Computed values

* 21R-silicon carbide: DFT-r2SCAN mean electron effective mass 0.49 electron masses [measured: SiC (phase not stated): electron mass = 0.6 m_e]
* LuYB4C4 (space group P4/m, #83): AM05 density of states within about 0.2 eV of the Fermi level 0.173 states/eV per atom
* IrNaSi3 (space group I4mm, #107): LAK density of states within about 0.2 eV of the Fermi level 0.327 states/eV per atom
* SnSi7C8 (space group R3m), +2.4% shear strain between [0001] and [1-100]: GFN1-xTB (tight binding) hole mass (harmonic mean over directions) 1.371 m_e
* PbAl2GeO6 (space group P-3m1): DFT (LDA) (remark: doubtful: it includes the strain energy of another functional's geometry) formation energy -2.18 eV per atom
* SnGeSi14 (space group P-42m), +1.5% uniaxial strain along [001]: HSE06@PBE calculated smallest direct gap 0.823 eV
* Co2HfSc (space group Pm-3m, #221): PET-OMat-S (machine-learned potential) transverse speed of sound in a polycrystal 2.569 km/s, elastic Debye temperature 341.8 K
* lithium thiophosphate (space group I-42m, #121), uniaxial [110] strain of +2%: PET-OMat-S (machine-learned potential) energy relative to the unstrained cell 0.614 meV/atom, uniaxial stress, positive in tension 0.495 GPa
* Ba2LaTaO6 (space group Fm-3m): DFT-HSE06 calculated band gap 4.99 eV
* SnSi4 (space group R3m, #160), -1.2% (0001) biaxial strain: DFT-PBEsol energy relative to the unstrained cell 3.364 meV/atom, mean in-plane stress, positive in tension -1.984 GPa
* AlGaP2 (space group Pmc21, #26), uniaxial [001] strain of -1.2%: DFT-PBE volume 20.7 Å³ per atom
* Ga5P2As3 (space group I-4m2), -2.4% biaxial strain in the (001) plane: DFT (LDA) hole mass (harmonic mean over directions) 0.143 m_e, energy relative to the unstrained cell 10.91 meV/atom, mean in-plane stress, positive in tension -3.439 GPa
* copper indium diselenide (space group R3m, #160): PET-OMat-S (machine-learned potential) elastic constant C44 14.26 GPa
* Cd2ZnS3 (space group P3m1): DFT-HSE06 calculated band gap 2.25 eV
* Cu3NiPt2 (space group P-3m1, #164): MACE-MPA-0 (machine-learned potential) bulk modulus 178 GPa
* Sn3TiO6 (space group P4/mmm, #123), in the TiPb3O6 lattice: DFT-PBEsol calculated band gap 1.33 eV
* Nb2W (space group P-3m1, #164): PET-OMAD-S (machine-learned potential) (remark: without LO-TO splitting) highest zone-center phonon frequency 190 cm⁻¹
* SnSiS4 (space group P2/m, #10): PBE+D3(BJ) density 3.773 g/cm³, mean distance to the nearest neighbour 2.379 Å, lattice constant a 5.788 Å, lattice constant b 3.455 Å, lattice constant c 6.053 Å, β of the conventional cell 90.47 °
* LuAP (space group R-3c, #167): DFT-PBE volume 10.0 Å³ per atom
* CuLaSrO4 (space group Cmcm, #63): DFT-PBEsol density of states within about 0.4 eV of the Fermi level 0.252 states/eV per atom, energy relative to the I4mm order 3.700 meV/atom
* CdSiS3, sheet: DFT-r2SCAN (remark: doubtful: it includes the strain energy of another functional's geometry) formation energy -0.33 eV per atom
* Al7Co (space group P-6m2, #187): PET-OMat-S (machine-learned potential) shear modulus (Hill average) 10.82 GPa, Young's modulus (Hill average) 31.11 GPa, elastic constant C11 132.1 GPa, elastic constant C12 73.02 GPa, elastic constant C13 57.93 GPa, elastic constant C33 114.4 GPa
* WZ gallium arsenide, uniaxial [11-20] strain of -0.75%: DFT (LDA) mean electron effective mass 0.03 electron masses [measured: unstrained GaAs (cubic (Td), F-43m): electron mass = 0.066 m_e (single crystal)]
* FePt2Ni (space group P4/mmm): MS2 density of states within about 0.2 eV of the Fermi level 0.631 states/eV per atom, mean Fermi velocity 4.341 10⁵ m/s, spin polarisation near the Fermi level -54.87 %, largest spin moment on one atom 3.288 μB
* Fe2As (space group P4/nmm), no spin: DFT (LDA) calculated band gap 0.00 eV [measured: Fe2As (P4/nmm): band gap = 0 eV (metallic, no gap)]
* K2SeBr6 (space group Fm-3m), at 3 GPa: PBE+D3 calculated band gap 1.32 eV
* Al23Gd6B (space group I4/mmm, #139): PBE+U volume 19.0 Å³ per atom
* CuRh (space group Cmmm, #65), external pressure of 3 GPa: DFT-r2SCAN density of states within about 0.2 eV of the Fermi level 1.181 states/eV per atom, mean Fermi velocity 3.693 10⁵ m/s
* Al2AsSb (space group R3m, #160), external pressure of 2 GPa: HSE06@PBE calculated band gap 1.22 eV
* Bi2Cd2AuAg (space group R3m, #160), -0.5% (0001) biaxial strain: DFT-PBE strain normal to the (0001) plane 0.679 %
* NbTa2K3O9 (space group P4/mmm, #123), +6.75% shear, axes [100] and [001]: DFT-PBEsol mean electron effective mass 0.40 electron masses
* AlAuCl4 (space group C2/m, #12), external pressure of 1 GPa: GLLB-SC hole mass (harmonic mean over directions) 2.576 m_e